GGA-PBEsol gives BaCrS2 in P4/nmm, no. 129 (spins up-down-up-down) a largest atomic spin magnetic moment of 3.194 Bohr magnetons and a ΔE relative to the FM-initialised state of -20.86 meV per Cr atom.
r²SCAN predicts that LiLa2RuO6 in P21/c (-2% uniaxial strain along [100]) has a largest atomic spin magnetic moment of 2.007 Bohr magnetons, a strain energy per atom of 2.337 meV atom⁻¹ and a uniaxial stress (+ tensile, − compressive) of -2.928 GPa. As measured, unstrained LiLa2RuO6 (P21/c) has an ordered moment of 2.2 μB (for Ru, give or take 0.2, by neutron diffraction).
EV93 predicts that SrRuCoO6 in P312, no. 149 has a largest atomic spin magnetic moment of 0.845 Bohr magnetons.
r²SCAN predicts that LaFe2BiO6 in R-3 (remark: not the ground state) has a largest atomic spin magnetic moment of 4.022 Bohr magnetons.
GGA-PBEsol predicts that Sr2MnWO6 in P21/c, no. 14 (+2.4% biaxial strain in the (100) plane) (remark: not the ground state) has a largest atomic spin magnetic moment of 4.192 Bohr magnetons, a strain energy per atom of 10.03 meV atom⁻¹ and an average in-plane normal stress (+ tensile, − compressive) of 5.259 GPa. In the lab, unstrained Sr2MnWO6 (P21/c) shows an ordered moment of 4.54 μB (for Mn, 2.4 K, neutron powder diffraction).
PBEsol+SOC predicts that BeMnS2 in I-42d, no. 122 (at 4.5 GPa) has a largest atomic spin magnetic moment of 3.969 Bohr magnetons and a largest orbital moment magnitude on any atom of 0.006 Bohr magnetons.
GGA-PBEsol gives Gd2MoO6 in I-42m, no. 121 (at 12 GPa) a largest atomic spin magnetic moment of 6.774 Bohr magnetons.
r²SCAN predicts that LaMnWO6 in Cc has a largest atomic spin magnetic moment of 3.730 Bohr magnetons.